{"compound": "Ba3ZrSn2O9", "space_group": "P-3m1", "system": "on the lattice of Sr3ZrSn2O9", "method": "DFT-PBE", "average nearest-neighbor distance [angstrom]": 2.228, "average nearest-neighbor distance at the 12-coordinate Ba site [angstrom]": 2.919}
{"compound": "Sn3MoSe4Te4", "space_group": "P3m1, trigonal", "method": "rev-vdW-DF2", "V/N [A^3/atom]": 26.7}
{"compound": "WMoS2Se2", "space_group": "P3m1, trigonal", "system": "+1.2% equibiaxial strain in (0001)", "method": "rev-vdW-DF2", "V/N [A^3/atom]": 19.8}
{"compound": "In2O", "space_group": "Pn-3m, cubic", "method": "LAK", "electronic density of states near the Fermi level (within about 0.2 eV) [states/eV per atom]": 0.424}
{"compound": "GaAlAs2", "space_group": "P3m1", "system": "on the lattice of GaAlP2", "method": "DFT-PBEsol", "remark": "without LO-TO splitting", "highest-frequency Γ mode without LO–TO splitting [cm⁻¹]": 409}
{"compound": "CaHgOS", "space_group": "P63mc, hexagonal", "system": "-1.6% equibiaxial strain in (0001)", "method": "HSE06@PBE", "calculated minimum vertical band gap [eV]": 1.717}
{"compound": "WN", "space_group": "P63/mmc", "method": "vdW-DF-cx", "V/N [A^3/atom]": 10.1, "measured": "WN (P-6m2): volume = 10.23 Å³/atom (diffraction)"}
{"compound": "Fe3Ni2", "space_group": "C2/m", "system": "-1.2% biaxial strain in the (100) plane", "method": "DFT-PBEsol", "electronic density of states near the Fermi level (within about 0.2 eV) [states/eV per atom]": 1.136, "largest atomic spin magnetic moment [Bohr magnetons]": 2.484, "energy difference ΔE with respect to the unstrained lattice [meV per atom]": 2.348, "⟨σ∥⟩ (tension positive) [GPa]": -2.461, "measured": "unstrained Fe0.6Ni0.4 (alloy, Fm-3m): ordered moment = 2.44 μB (polycrystal, for Fe, 298 K, disordered, neutron scattering)"}
{"compound": "cubic KNbO3", "system": "+2% equibiaxial strain in (001)", "method": "DFT-HSE06", "calculated minimum vertical band gap [eV]": 3.327}
{"compound": "CsRbMnCl4", "space_group": "I4mm, tetragonal", "system": "alternating spin-up and spin-down (101) planes", "method": "DFT-r2SCAN", "remark": "doubtful: it includes the strain energy of another functional's geometry", "energy relative to the FM-initialized state [meV per Mn atom]": -25.13}
{"compound": "paraelectric LiNbO3", "system": "+3% (0001) biaxial strain, out-of-plane dimension fixed", "method": "DFT-PBEsol", "calculated band gap [eV]": 2.43, "measured": "unstrained LiNbO3 (trigonal, R3c): band gap = 4.0 eV"}
{"compound": "rock salt NbC", "space_group": "Fm-3m, cubic", "method": "DFT-PBEsol", "density ρ [g cm⁻³]": 7.919, "average nearest-neighbor distance [angstrom]": 2.224, "lattice parameter a [angstrom]": 4.448, "average nearest-neighbor distance at the 6-coordinate Nb site [angstrom]": 2.224, "measured": "density = 7.85 g/cm³ (face-centred cubic), a = 4.44 Å (NaCl type)"}
{"compound": "Cu2Ti3TeP6O24", "space_group": "R3, rhombohedral", "system": "+3% equibiaxial strain in (0001)", "method": "PET-MAD-S 1.6+D3(BJ) (machine-learned potential)", "energy difference ΔE with respect to the unstrained lattice [meV per atom]": 12.77, "⟨σ∥⟩ (tension positive) [GPa]": 5.506}
{"compound": "YGe2SbS5", "system": "isolated sheet", "method": "DFT-r2SCAN", "remark": "doubtful", "CBM depth below vacuum [eV]": 4.65}
{"compound": "In3GaTe2Se2", "space_group": "P3m1, trigonal", "system": "+1% equibiaxial strain in (0001)", "method": "r²SCAN+D3(BJ)", "calculated band gap [eV]": 0.21}
{"compound": "AlBP2", "space_group": "Pm, monoclinic", "system": "uniaxial strain ∥ [001]: +1%", "method": "PBE0@PBE", "calculated band gap [eV]": 1.95}
{"compound": "MnCoNi6", "space_group": "C2/m, monoclinic", "method": "MEAM (force field)", "compression modulus [GPa]": 188}
{"compound": "WMo3S8", "space_group": "Imm2, orthorhombic", "method": "rev-vdW-DF2", "remark": "doubtful", "direction-averaged hole mass mh (harmonic mean) [m₀]": 0.759}
{"compound": "LuTe", "space_group": "P63/mmc", "method": "DFT-PBE", "density ρ [g cm⁻³]": 9.070, "average nearest-neighbor distance [angstrom]": 3.041, "lattice parameter a [angstrom]": 4.071, "c [angstrom]": 7.718, "average nearest-neighbor distance at the 6-coordinate Lu site [angstrom]": 3.041}
{"compound": "Cu2MgMn3O8", "space_group": "R-3m, rhombohedral", "method": "DFT-PBE", "largest atomic spin magnetic moment [Bohr magnetons]": 2.539}
{"compound": "ZrSi4C5", "space_group": "R3m, rhombohedral", "method": "PET-OMAD-S (machine-learned potential)", "C11 [GPa]": 376.8, "C12 [GPa]": 99.19, "C13 [GPa]": 77.91, "C33 [GPa]": 426.1, "C44 [GPa]": -148.4}
{"compound": "Ta2CuAl", "space_group": "Pmmm, orthorhombic", "method": "DFT-PBE", "remark": "doubtful", "mean carrier speed at the Fermi energy [10⁵ m/s]": 3.704}
{"compound": "Rb5Cl4I", "space_group": "P4/mmm, tetragonal", "method": "PET-OMAD-S (machine-learned potential)", "remark": "without LO-TO splitting", "highest-frequency Γ mode without LO–TO splitting [cm⁻¹]": 160}
{"compound": "InSc2BN4", "space_group": "P3m1, trigonal", "method": "mBJ", "direction-averaged hole mass mh (harmonic mean) [m₀]": 0.756}
{"compound": "BPS4", "space_group": "I222, orthorhombic", "method": "HSE06@PBE", "calculated band gap [eV]": 2.95, "measured": "BPS4 (alloy, Ibam): band gap = 3.3 eV (UV-vis-NIR spectroscopy)"}
{"compound": "BaSrHf2O6", "space_group": "Fm-3m", "system": "-1% biaxial strain in the (111) plane", "method": "DFT-r2SCAN", "calculated band gap [eV]": 4.11}
{"compound": "α-LiAlO2", "space_group": "R-3m, rhombohedral", "method": "rigid-ion Morse (force field)", "remark": "without LO-TO splitting", "highest-frequency Γ mode without LO–TO splitting [cm⁻¹]": 849}
{"compound": "SbTaCl8", "space_group": "P2/m", "method": "DFT-r2SCAN", "remark": "doubtful", "average electron effective mass [m₀]": 0.65}
{"compound": "Cd5PbSe6", "space_group": "P-3m1, trigonal", "method": "DFT (LDA)", "ΔEf [eV per atom]": -0.46}
{"compound": "CaSn3O4", "space_group": "Cm, monoclinic", "system": "at 2 GPa", "method": "DFT-PBEsol", "calculated minimum vertical band gap [eV]": 1.095}
{"compound": "CoNiO4", "system": "isolated sheet, +2% uniaxial strain along the shortest lattice vector", "method": "DFT-r2SCAN", "net magnetic moment μ [μB/atom]": 0.17}
{"compound": "Mo3Pd", "space_group": "Pm-3m, cubic", "method": "DFT-PBE", "electronic density of states near the Fermi level (within about 0.2 eV) [states/eV per atom]": 0.822}